First-principles data

* GeSi7C4 in P3m1: GFN1-xTB (tight binding) volume 14.4 Å³/atom
* CdZnTe2 in P3m1: rev-vdW-DF2 volume 32.8 Å³/atom
* MnSe in Fm-3m: SevenNet-l3i5 (machine-learned potential) (remark: not the ground state) volume 19.8 Å³/atom; vs expt.: volume 20.66 Å³/atom (diffraction)
* YScTa2O8 in P2, +0.5% biaxial strain in the (001) plane: DFT-LDA volume 11.3 Å³/atom
* BiGaAsSb in R3m: DFT (PBEsol) volume 24.6 Å³/atom
* Sc2CuO4 in R3m: DFT (PBEsol) volume 11.8 Å³/atom
* face-centered cubic Er, -0.8% uniaxial strain along [001]: DFT (PBEsol) volume 30.2 Å³/atom; vs expt.: unstrained Er (P63/mmc): volume 30.64 Å³/atom (diffraction)
* Al8BSi5 in R-3m: PET-OMat-S (machine-learned potential) volume 20.0 Å³/atom
* NaAsNF in R3m: PET-MAD-S 1.6 (machine-learned potential) volume 12.8 Å³/atom
* MoS2 in P21/m: r²SCAN+D3(BJ) volume 18.1 Å³/atom; vs expt.: MoS2 (R3m): volume 17.68 Å³/atom (diffraction)
* Hf3Si3N8 in C2: r2SCAN meta-GGA volume 11.6 Å³/atom
* NiPt2 in Fm-3m: DFT (PBEsol) volume 15.3 Å³/atom
* LaPtNiSi2 in I4mm: DFT (PBEsol) volume 17.0 Å³/atom
* SnGe in P63/mmc, at 6 GPa: DFT (PBEsol) volume 21.5 Å³/atom
* Sr2AgO6I in Fm-3m: DFT (PBE) volume 15.0 Å³/atom
* half-Heusler NiMnSb: DFT (PBEsol) volume 16.4 Å³/atom; vs expt.: volume 17.23 Å³/atom (diffraction)